Task: estimate the r2SCAN+D3(BJ) result for rhombohedral BiInTe3 [R3m].
Answer: volume 33.1 A^3/atom

Task: estimate the MACE-MPA-0 (machine-learned potential) result for TiV2Cr [Fm-3m].
Answer: volume 13.6 A^3/atom

Task: estimate the DFT-PBEsol result for tetragonal MnFe3Co3Pt [P4mm] (remark: not the ground state).
Answer: volume 11.6 A^3/atom

Task: estimate the PET-MAD-S 1.6 (machine-learned potential) result for rhombohedral AuSn [R-3m].
Answer: volume 23.1 A^3/atom
When AuSn (P63/mmc) is measured, the volume is 22.35 Å³/atom (diffraction).

Q: What does MACE-MPA-0 (machine-learned potential) give for Pt4NiAl2Ru3 [Amm2]?
A: The volume is 14.2 A^3/atom.

Q: What does r2SCAN+D3(BJ) give for monoclinic C6H9TlF3NO [P21/c]?
A: The volume is 9.8 A^3/atom.

Q: What does DFT-r2SCAN give for cubic Cu6InO8 [Fm-3m]?
A: The volume is 12.8 A^3/atom.

Task: estimate the DFT-r2SCAN result for rhombohedral Al5P2AsSb2 [R3m] (ordered, space group R3m, 21% unlike pairs).
Answer: volume 24.4 A^3/atom

Q: What does DFT-PBEsol give for monoclinic CoNiCu4Al4 [Cm] (ε_[001] = -1%, uniaxial)?
A: The volume is 12.8 A^3/atom.

Task: estimate the DFT-PBEsol result for trigonal Pd2NiSi2 [P3m1].
Answer: volume 15.1 A^3/atom

Q: What does r2SCAN+D3(BJ)-ATM give for monoclinic C6H4S4 [P21/c] (at 1.5 GPa)?
A: The volume is 12.5 A^3/atom.
Measurements on C6H4S4 (P21/c) at ambient pressure find a volume of 13.96 Å³/atom (150 K, diffraction).

Q: What does rev-vdW-DF2 give for Ba2PtAl [R3m]?
A: The volume is 37.6 A^3/atom.